Computed values

Q: What does r2SCAN give for Cs2Cu4ScReTe4Se4 [C2]?
A: The shear modulus G is 11 GPa and the E is 27 GPa.

Task: estimate the r2SCAN result for RbCuTe [P6<sub>3</sub>/mmc].
Answer: magnetization M 0.00 μ_B/atom

Q: What does r²SCANh give for Li<sub>4</sub>Be<sub>3</sub>V<sub>3</sub>O<sub>12</sub>Cl [P-43n]?
A: The calculated direct band gap is 5.07 eV, the mass density is 2.54 g/cm^3 and the formation energy with respect to competing phases is -15 meV per atom.

Task: estimate the r2SCAN result for a (100) slab of RuAl<sub>3</sub>Ge<sub>2</sub> [Pbcn].
Answer: workfunction 4.68 eV

Q: What does r2SCAN give for Ti<sub>3</sub>Ga<sub>2</sub>N<sub>2</sub> [R-3m]?
A: The magnetization M is 0.00 μ_B/atom.

Q: What does r2SCAN give for TiRe<sub>3</sub>N<sub>6</sub> [P6<sub>3</sub>/mcm]?
A: The mass density is 10.71 g/cm^3, the formation energy with respect to competing phases is -12 meV per atom, the cohesive energy is 6.06 eV atom⁻¹ and the D(E<sub>F</sub>) is 0.38 per eV per atom.

Task: estimate the r2SCAN result for the (100) surface of KCuS [Pnma].
Answer: specific surface energy 0.19 J/m²

Q: What does r²SCAN+U give for a (1-11) slab of Cu<sub>3</sub>Ge<sub>2</sub>Nb<sub>2</sub>O<sub>12</sub> [P1]?
A: The specific surface energy is 0.88 J/m².

Q: What does r2SCAN give for the (001) surface of Pr2Si2O7 [P-1] (against: SiC) (remark: 4f levels left out)?
A: The ionisation potential from a semi-local functional is 6.95 eV and the semi-local DFT electron affinity (EA) is 1.66 eV.

Task: estimate the r²SCAN+D4 result for GaGe<sub>11</sub>F<sub>24</sub> [P1].
Answer: V/N 15.9 Å3/atom

Task: estimate the r2SCAN result for C38-type MnAlGe.
Answer: weighted surface energy of the Wulff shape 1.25 J/m², fractional area of the dominant set of symmetry-equivalent faces on the Wulff polyhedron 53 %, Wulff shape flatness 1, elongation of the equilibrium crystal habit 1.09, sphericity Ψ of the equilibrium particle shape 0.93 and E<sub>form</sub> (5 nm NP) -0.047 eV atom⁻¹

Q: What does r2SCAN give for Hf<sub>3</sub>N<sub>4</sub> [Cmcm]?
A: The mass density is 11.82 g/cm^3, the formation energy with respect to competing phases is 20 meV per atom and the cohesive energy is 7.32 eV atom⁻¹.
Measurements on Hf3N4 (cubic (c-Hf3N4), I-43d) find a density of 13.06 g/cm³.

Q: What does r²SCAN+rVV10 give for La5Ga12 [R-3m]?
A: The magnetization M is 0.00 μ_B/atom.

Q: What does HSE06 give for MnW<sub>6</sub>O<sub>12</sub> [R-3]?
A: The calculated band-gap energy is 1.88 eV.

Task: estimate the r2SCAN result for ZrO [C2/m].
Answer: mass density 6.52 g/cm^3, formation energy with respect to competing phases 208 meV per atom, cohesive energy 6.96 eV atom⁻¹ and D(E<sub>F</sub>) 0.18 per eV per atom

Q: What does r2SCAN give for Pt<sub>3</sub>In<sub>5</sub> [I4/m]?
A: The compression modulus is 116 GPa.

Q: What does r2SCAN give for a (001) slab of Mn<sub>3</sub>P [I-4]?
A: The specific surface energy is 1.49 J/m².

Q: What does r2SCAN give for the (213) surface of PtZn3 [I4/mmm]?
A: The workfunction is 4.47 eV.

Q: What does r²SCAN+rVV10 give for Li2BeGaAlS5 [C2]?
A: The mass density is 2.53 g/cm^3, the formation energy with respect to competing phases is 30 meV per atom and the cohesive energy is 4.21 eV atom⁻¹.

Q: What does r²SCAN+rVV10 give for CdAl<sub>2</sub>Br<sub>8</sub> [Pc]?
A: The mass density is 3.92 g/cm^3, the formation energy with respect to competing phases is -3 meV per atom and the cohesive energy is 3.07 eV atom⁻¹.

Q: What does r2SCAN give for V<sub>2</sub>Mo<sub>2</sub>C<sub>3</sub> [C2/m]?
A: The shear modulus G is 166 GPa and the E is 409 GPa.

Q: What does r2SCAN give for 1T-VS2 [P-3m1]?
A: The formation enthalpy is -1.02 eV atom⁻¹.

Task: estimate the r2SCAN result for CsAlGeO<sub>4</sub> [P2<sub>1</sub>].
Answer: compression modulus 46 GPa

Task: estimate the r²SCAN0 result for Ba4ZrO6 [R-3c].
Answer: calculated band-gap energy 5.52 eV

Q: What does r²SCAN+rVV10 give for RhSeCl [R3m]?
A: The shear modulus G is 20 GPa and the E is 51 GPa.

Q: What does HSEsol give for Sr20O8(AsO3)5(AsO4)3 [P1]?
A: The magnetization M is 0.00 μ_B/atom.

Q: What does r2SCAN give for Ba<sub>2</sub>AgTaO<sub>5</sub> [Cmmm]?
A: The calculated band-gap energy is 1.51 eV.

Task: estimate the HSE06 result for InAs<sub>3</sub>O<sub>9</sub> [P-1].
Answer: calculated direct band gap 4.91 eV and calculated E<sub>gap</sub> with SO coupling 4.89 eV

Task: estimate the r2SCAN result for Y<sub>3</sub>ThN<sub>4</sub> [Pm-3m].
Answer: magnetization M 0.00 μ_B/atom

Q: What does r2SCAN give for Li2C2 [Cmce]?
A: The V/N is 11.7 Å3/atom.
Measurements on Li2C2 (Immm) find a volume of 11.99 Å³/atom (diffraction).

Task: estimate the r2SCAN result for Be9C3N2 [I-4m2].
Answer: calculated band-gap energy 2.02 eV

Task: estimate the r2SCAN result for the (110) surface of LiNiCuSi [F-43m] (no spin).
Answer: specific surface energy 1.23 J/m²